Task: estimate the DFT (PBEsol) result for V2SiN2S2 (space group P-6m2) (-1.6% biaxial strain in the (0001) plane).
Answer: calculated bandgap 0.0 eV

Q: What does AM05 give for β-PdH ((001) plane strained biaxially by +0.8%)?
A: The calculated bandgap is 0.0 eV.
As measured, unstrained PdH (Fm-3m) has a band gap of 0 eV (a metal, no gap).

Q: What does DFT (PBEsol) give for Sr2TaSnO6 (space group Fm-3m, no. 225)?
A: The calculated bandgap is 0.0 eV.

Q: What does HSE06@PBE give for Mg2AsCl (space group P3m1, no. 156) ((0001) plane strained biaxially by -1.2%)?
A: The calculated bandgap is 1.9 eV.

Q: What does HSE06@PBE give for tetragonal SiS2?
A: The calculated bandgap is 4.3 eV.

Q: What does HSE06@PBE give for a 2D sheet of GaSbSe3?
A: The calculated bandgap is 0.8 eV.

Q: What does rev-vdW-DF2 give for Fe2ZrSi2 (space group I4/mmm, no. 139) (+2.4% (001) biaxial strain, out-of-plane dimension fixed)?
A: The calculated bandgap is 0.0 eV.

Q: What does HSE06 hybrid DFT give for 1T-HfSe2 (space group P-3m1, no. 164) (+3% (0001) biaxial strain, out-of-plane dimension fixed)?
A: The calculated bandgap is 1.1 eV.
Experiment gives unstrained HfSe2 (P-3m1) a band gap of 1.1 eV.

Task: estimate the r2SCAN meta-GGA result for zhangpeishanite (BaFCl) (pressurized to 2 GPa).
Answer: calculated bandgap 5.9 eV

Task: estimate the HSE06 hybrid DFT result for Sb2Se3 (space group C2/m, no. 12).
Answer: calculated bandgap 1.0 eV
Experiment gives Sb2Se3 (orthorhombic, Pnma) a band gap of 1.2 eV.

Q: What does HSE06@PBE give for NaLaZr2O6 (space group I-42m, no. 121)?
A: The calculated bandgap is 5.7 eV.

Q: What does SCAN give for Cs6CoZnCl10 (space group I-42m, no. 121) (pressurized to 4.5 GPa)?
A: The calculated bandgap is 2.4 eV.

Task: estimate the DFT (PBE) result for MgCdTe2 (space group I-42d, no. 122).
Answer: calculated bandgap 1.6 eV

Q: What does DFT (PBE) give for a 2D sheet of HgTaSeS2?
A: The calculated bandgap is 1.6 eV.

Task: estimate the WC result for In2GaAlO6 (space group P-6m2, no. 187).
Answer: calculated bandgap 1.5 eV

Q: What does DFT (PBE) give for a sheet of SiGeS2Se2 (remark: doubtful: the gap is so narrow that the bands may be crossed or inverted)?
A: The calculated bandgap is 0.1 eV.

Q: What does PW91 give for ZrTi3O8 (space group Cm) (+3% uniaxial strain along [100])?
A: The calculated bandgap is 2.4 eV.

Q: What does PBE0@PBE give for Ga2AlP3 (space group P3m1, no. 156) ((11-20) plane strained biaxially by +0.5%)?
A: The calculated bandgap is 2.9 eV.

Q: What does PBE+D3 give for InBNP (space group P3m1, no. 156)?
A: The calculated bandgap is 0.0 eV.

Task: estimate the HSE06@PBE result for 8H-SiC (space group P6_3mc, no. 186) ((0001) plane strained biaxially by +1.5%).
Answer: calculated bandgap 2.6 eV
Experiment gives unstrained SiC (8H, P63mc) a band gap of 2.86 eV (indirect, exciton gap).

Q: What does PBE0@PBE give for GeSiO4 (space group P21) (+0.8% uniaxial strain along [001])?
A: The calculated bandgap is 6.9 eV.

Task: estimate the DFT (PBE) result for In2AlN3 (space group Cmc2_1, no. 36) (pressurized to 20 GPa).
Answer: calculated bandgap 0.9 eV

Q: What does HSE06@PBE give for Cs4SnO4 (space group P-1, no. 2) (with the lattice vectors of Rb4SnO4)?
A: The calculated bandgap is 4.3 eV.

Q: What does DFT (PBEsol) give for YAlO3 (space group R-3c, no. 167) (with the lattice vectors of LaAlO3)?
A: The calculated bandgap is 5.0 eV.